{"compound": "Pb2SbVO6", "space_group": "Amm2", "system": "-1% uniaxial strain along [010]", "method": "LAK", "calculated band-gap energy [eV]": 0.00}
{"compound": "Ge2SSe", "space_group": "Pmn21, No. 31", "method": "HSE06 hybrid DFT", "calculated band-gap energy [eV]": 1.59, "experimental value": "Ge2SSe (alloy, Pnma): band gap = 1.38 eV (polarised absorption and photoreflectance)"}
{"compound": "B1 YN", "method": "GW (G0W0 from PBE)", "calculated band-gap energy [eV]": 0.62, "experimental value": "band gap = 1.5 eV"}
{"compound": "La2S2Te", "space_group": "I4/mmm", "system": "at 6 GPa", "method": "HSE06@PBE", "calculated band-gap energy [eV]": 1.69}
{"compound": "CdCoSe2", "space_group": "Cm, No. 8", "method": "DFT (PBEsol)", "calculated band-gap energy [eV]": 0.00}
{"compound": "rock-salt MgSe", "method": "HSEsol", "calculated band-gap energy [eV]": 2.64, "experimental value": "MgSe (zinc blende, F-43m): band gap = 4.05 eV (300 K)"}
{"compound": "CsCl-type CsI", "space_group": "Pm-3m", "method": "GW (G0W0 from PBE)", "calculated band-gap energy [eV]": 5.57, "experimental value": "band gap = 6.2 eV"}
{"compound": "TiNi", "space_group": "P4/nmm, No. 129", "method": "DFT (PBEsol)", "calculated band-gap energy [eV]": 0.00, "experimental value": "TiNi (phase not stated): band gap = 0 eV (metallic, no gap)"}
{"compound": "In2GaAlO6", "space_group": "R3, No. 146", "system": "+3% axial strain along [11-20] at fixed cross-section", "method": "HSE06@PBE", "calculated band-gap energy [eV]": 3.48}
{"compound": "w-BN", "system": "uniaxial strain ∥ [11-20]: -1.6%", "method": "GW (G0W0 from PBE)", "calculated band-gap energy [eV]": 6.62, "experimental value": "unstrained BN (hexagonal, P63/mmc): band gap = 5.9 eV"}
{"compound": "K3Bi", "space_group": "Fm-3m, No. 225", "system": "at 2 gigapascals", "method": "HSE06 hybrid DFT", "calculated band-gap energy [eV]": 1.29}
{"compound": "TeSe5", "space_group": "C2, No. 5", "system": "C2 chemical order, 33% hetero-pairs", "method": "HSEsol", "calculated band-gap energy [eV]": 0.69}